Computed values

formula & symmetry & case & theory & computed band gap E_g [eV] & experiment \\
\hline
HfNi2Si2 & I4/mmm & +0.75% uniaxial strain along [100] & HSE06 & 0.00 & - \\
LaScP2 & R-3m, #166 & - & HSE06 & 0.00 & - \\
V4SnC2Se & P-6m2 & - & rMS-RPBEl & 0.00 & - \\
ordered Sn0.25Ge0.75S & Pmmm, #47 & under 0.5 GPa pressure & r²SCAN & 0.00 & Sn0.25Ge0.75S (Pnma): band gap = 1.4 eV (nanostructure, diffuse reflectance) \\
Sn2P2O7 & P21/c & on the lattice of Cu2P2O7 & HSE06 & 3.11 & - \\
YAlSi2 & P-3m1, #164 & - & HISS & 0.00 & - \\
ordered PtS0.2Se1.6Te0.2 & P3m1, #156 & +2% equibiaxial strain in (0001) & HSE06+D3(BJ) & 0.00 & - \\
ordered SrZn2Ge0.5Si1.5 & P-4m2, #115 & ε_biax = +2% in the (001) plane, all other strains zero & WC & 0.00 & - \\
CuAgC4N6 & Amm2, #38 & - & HSE06 & 3.54 & - \\
ordered InSnSb0.25As0.75 & P-43m, #215 & - & HSE06 & 0.00 & - \\
Cu3SbSe4 & I-42m, #121 & -2.25% equibiaxial strain in (110) & HSE06 & 0.00 & unstrained Cu3SbSe4 (I-42m): band gap = 0.31 eV (300 K, reported gaps scatter widely, probably defects, absorption) \\
Ag3HfH7 & Fmm2, #42 & - & M06 & 1.91 & - \\
ZnRh2Se4 & C2/m, #12 & - & PBEsol+DMFT & 0.00 & - \\
LaAu2AlO4 & C2/m & - & DSH & 2.64 & - \\
A15 Cr3Pt & - & under 10 GPa pressure & PBEsol & 0.00 & - \\
Zr10CrW & P-1, #2 & - & HSE12s & 0.00 & - \\